The (010) surface of Ni5CuAl6 (space group Cmmm) (d_slab = 18.3 Å) was studied in GGA-PBEsol, where its density of electronic states g(E) within roughly 0.2 eV on either side of the Fermi level equals 0.418 states/eV per atom.
Within GGA-PBEsol, the (001) surface of IrO2 (space group P42/mnm) (6.3 Å film) is found to have a surface energy γ of 2.59 J/m².
Neutral antimony on the iron site in FeNi6Sb (space group P4/mmm) (relative to the pure elements, supercell of 32 atoms) was studied in MS2 (remark: doubtful: it includes the strain energy of another functional's geometry), where its defect formation energy equals -0.11 eV.
Within GGA-PBE, C49 TiSi2 (space group Cmcm) is found to have a density of electronic states g(E) within roughly 0.4 eV on either side of the Fermi level of 0.282 states/eV per atom.
Within HSE, the (11-20) surface of PbSnSTe (space group R3m) (d_slab = 4.3 Å) is found to have a theoretical energy gap of 1.77 eV.
A free-standing 2D crystal of GeGa2Te4 (space group R3m) (N = 2 layers) was studied in rev-vdW-DF2, where its theoretical energy gap equals 0.00 eV.
La2InScO6 (space group R3) was studied in DFT-LDA (remark: doubtful: it includes the strain energy of another functional's geometry), where its mixing enthalpy with respect to R3 In3ScO6 and R3 La3ScO6 equals -79.80 meV atom⁻¹.
Within GGA-PBE, Co3Pt2Ni2 (space group I4/mmm) is found to have a formation energy of -0.03 eV/atom.
Within PBE+D3, the (11-20) surface of CdAg (space group P-6m2) (7.5 Å film) is found to have a work function φ of 4.03 eV.
Within AM05, TiCr3Al2C2 (space group P3m1) is found to have a density of electronic states g(E) within roughly 0.4 eV on either side of the Fermi level of 0.688 states/eV per atom.
Ta2Fe2BiSb (space group P-4m2) was studied in GGA-PBEsol, where its harmonic mean of the directional hole effective masses equals 0.905 m0 and its mixing enthalpy with respect to F-43m TaFeSb and F-43m TaFeBi equals 4.936 meV atom⁻¹.
Within GGA-PBE, a niobium-for-titanium substitution in HfTiSi4 (space group P2/c) (1 in every 4 substituted) is found to have a density of electronic states g(E) within roughly 0.4 eV on either side of the Fermi level of 0.292 states/eV per atom.
Within DFT-LDA, a thin (100)-oriented layer of CaCO (~9 Å thick, outermost C replaced by Si) is found to have a work function φ of 3.95 eV.
TiTaSi2 (space group Immm) was studied in PW91, where its density of electronic states g(E) within roughly 0.2 eV on either side of the Fermi level equals 0.480 states/eV per atom and its mean Fermi speed equals 5.411 10⁵ m/s.
Co2NiSi6 (space group P-3m1) was studied in GGA-PBEsol, where its average volume per atom equals 12.6 Å³/atom.
Within AM05, a copper-for-nickel substitution in CoPtNi (space group P3m1) (Cu doping level: 25%) is found to have a density of electronic states g(E) within roughly 0.4 eV on either side of the Fermi level of 1.100 states/eV per atom, a spin polarization ratio near the Fermi energy of -66.93 %, a total spin magnetic moment of the cell of 10.26 Bohr magnetons and a maximum site-projected spin moment of 1.903 Bohr magnetons.
Zr3Si3N8 (space group R-3m) was studied in GGA-PBE, where its formation energy equals -0.88 eV/atom.
The (110) surface of Mo (d_slab = 17.6 Å) was studied in DFT-LDA, where its mean nearest-neighbour (NN) spacing equals 2.657 Å, its film thickness (nucleus to nucleus) equals 15.26 Å and its minimum distance between any two atoms equals 2.617 Å.
Zn2SeTe (space group P3m1) was studied in RPBE, where its theoretical energy gap equals 0.59 eV. Experiment gives ZnSe0.5Te0.5 (alloy, F-43m) a band gap of 2.12 eV.
ZrMoCN (space group P3m1) was studied in PET-OMat-S (machine-learned potential), where its average volume per atom equals 11.2 Å³/atom.
Within GGA-PBEsol, a neutral sodium vacancy defect (site 4 of 4) in Na4SnO3 (space group P1) (32-site supercell) (remark: doubtful: the moment doesn't fit the electron count, so bands are partly filled on this k-mesh) is found to have a total spin magnetic moment of the cell of 0.738 Bohr magnetons and a maximum site-projected spin moment of 0.060 Bohr magnetons.
Within DFT-LDA, a free-standing 2D crystal of CrSBr (space group Pmmn) (N = 2 layers) is found to have an ionization potential (IP) of 5.80 eV.
Within GGA-PBEsol, a neutral cadmium vacancy defect in alpha-CdSO4 (24-site supercell) is found to have a total spin magnetic moment of the cell of 2 Bohr magnetons and a maximum site-projected spin moment of 0.244 Bohr magnetons.
Within RPBE+D3, a sheet of BiSbSeTe2 (space group R3m) (1 layer) (remark: doubtful) is found to have an ionization potential (IP) of 5.64 eV.
The (111) surface of Cs2GeCl6 (space group Fm-3m) (d_slab = 5.7 Å) was studied in HSE06@PBE, where its theoretical energy gap equals 3.80 eV.
Within DFT-LDA, a free-standing 2D crystal of Ge2SSe (space group Pmc21) (N = 2 layers) (remark: doubtful) is found to have an ionization potential (IP) of 4.83 eV. Measurements on Ge2SSe (alloy, Pnma) find an ionisation energy of 5.6 eV (XPS).
The (11-20) surface of CdSiP2 (space group R3m) (d_slab = 5.9 Å) was studied in revPBE, where its work function φ equals 5.08 eV.
Within DFT-LDA, Y2Sc2AlIn3N8 (space group P2) is found to have a harmonic mean of the directional hole effective masses of 0.637 m0.
monoclinic Fe3Se4 (space group C2/m) was studied in GGA-PBE, where its unit-cell parameter a equals 12.31 Å, its b equals 3.420 Å, its c-axis lattice parameter equals 6.091 Å, its D_calc equals 7.010 g/cm³, its mean nearest-neighbour (NN) spacing equals 2.392 Å and its interaxial angle β in the conventional cell equals 116.7 °. In the lab, Fe3Se4 (C2/m) shows b = 3.53 Å (diffraction, on the paper's own axes) and a density of 6.52 g/cm³ (monoclinic, pseudo NiAs type, powder, 293 K, X-ray density from cell, neutron diffraction).
A free-standing 2D crystal of GaTe was studied in GGA-PBE, where its electron affinity equals 3.88 eV.
Within MACE-MPA-0 (machine-learned potential), an oxygen-for-nitrogen substitution (site 4 of 4) in Mg2GeSiN4 (space group P21) (1 in every 16 substituted) is found to have a substitution energy of -2.39 eV.
Within PBEsol+U, the (010) surface of Li2TiO3 (space group Immm) (d_slab = 3.9 Å) (remark: doubtful: it includes the strain energy of another functional's geometry) is found to have a surface energy γ of 0.65 J/m².